tetragonal Ge2 Mn2 Sm1 in I4/mmm
functional: r²SCAN
net magnetic moment μ: 2.73 μB per atom
measured: saturation moment per atom 0.82 μB (ThCr2Si2-type body-centred tetragonal, single crystal, SQUID magnetometry)

orthorhombic Al1 Li1 O6 Ti2 in Pmm2
functional: r²SCAN
atomic volume: 12.8 A^3/atom

monoclinic Pt1 Se4 Sn1 in C2/m
functional: DFT-LDA
computed lowest direct band-gap energy E_dir: 0.909 eV

ferroelectric perovskite cadmium metatitanate in Pna2₁, -1.5% biaxial strain in the (010) plane
functional: GGA-PBEsol
atomic volume: 10.8 A^3/atom
measured: unstrained CdTiO3 (Pna21): volume 11.03 Å³/atom (diffraction)

monoclinic Cs1 H1 Sn1 in P2₁/m
functional: HSE
computed lowest direct band-gap energy E_dir: 1.298 eV

Pb2HgTe2Cl2 in C2/m
functional: HSE
remark: doubtful: it relaxed to a cell whose proportions differ from the given one's by over 8%
atomic volume: 37.1 A^3/atom

MgTiIrGa in F-43m
functional: GGA-PBEsol
atomic volume: 14.7 A^3/atom

tetragonal Hf1 N5 Zr4 in I4/mmm, +1.5% biaxial strain in the (110) plane
functional: r²SCAN
computed band gap Eg: 0.00 eV

monoclinic Cd4 Hg1 S1 Te4 in Cm
functional: PET-OMAD-S (machine-learned potential)
enthalpy of formation: -0.36 eV atom⁻¹

hexagonal O1 Sr1 Te1 Zn1 in P6₃mc
functional: GGA-PBEsol
average electron effective mass: 0.18 m0

monoclinic La4 Pt1 S2 Se1 in P2/m
functional: r²SCAN
length of lattice vector a: 7.404 Å
unit cell dimension b: 4.176 Å
unit cell dimension c: 7.457 Å
mass per unit volume: 6.848 g/cm^3
avg. NN distance rNN: 2.953 Å

C5H13Cl3N2Cd in P21, on the lattice of C5H13Cl3N2Zn
functional: optB88-vdW
average electron effective mass: 1.38 m0

rhombohedral magnesium selenide (MgSe) in R3m
functional: HSE
computed lowest direct band-gap energy E_dir: 3.652 eV
measured: MgSe (zincblende, F-43m): band gap 4.0 eV

orthorhombic C₃H₂₀N₄O₁₀ in Fmm2, at 2 GPa
functional: r2SCAN+D3(BJ)
atomic volume: 7.3 A^3/atom
measured: C3H20N4O10 (Fmm2) at ambient pressure: volume 8.10 Å³/atom (diffraction)

IrGe in P21/c
functional: PET-OMat-S (machine-learned potential)
atomic volume: 15.6 A^3/atom
measured: IrGe (Pnma): volume 15.37 Å³/atom (diffraction)

Y3Ag4Al2 in C2/m
functional: r²SCAN
mass per unit volume: 6.374 g/cm^3
avg. NN distance rNN: 2.776 Å
length of lattice vector a: 10.80 Å
unit cell dimension b: 4.595 Å
unit cell dimension c: 8.724 Å
conventional unit cell angle β: 115.1 °

AuSnSb in F-43m
functional: TASK
avg. Fermi velocity vF: 6.668 10⁵ m/s

Li2InGaSe2Te2 in Aem2
functional: r²SCAN
remark: doubtful
directionally averaged hole effective mass (harmonic mean): 0.883 m0

tetragonal Ag2 Ba1 Se4 Si1 in I4̄2m
functional: r²SCAN
directionally averaged hole effective mass (harmonic mean): 0.434 m0

In3CdBi in P21/m
functional: GGA-PBEsol
mean Cd-site bond distance (CN = 12): 3.256 Å

Au2Al2C3 in R3m, at 3 GPa
functional: r²SCAN
DOS within ~0.2 eV of EF: 0.380 states/eV per atom

tetragonal Bi1 Co1 Rh2 in I4/mmm, spins parallel
functional: HSE12s
DOS within ~0.4 eV of EF: 0.263 states/eV per atom
spin polarization around the Fermi energy: -0.30 %
max. atomic spin moment ms: 2.511 μ_B

trigonal Mo1 S6 V1 Zr1 in P3m1
functional: HSE
net magnetic moment μ: 0.12 μB per atom

triclinic Cu2 Hg1 Pb1 S3 Se1 in P1, P1 order with 50% unlike pairs
functional: PET-OMAD-S (machine-learned potential)
atomic volume: 22.3 A^3/atom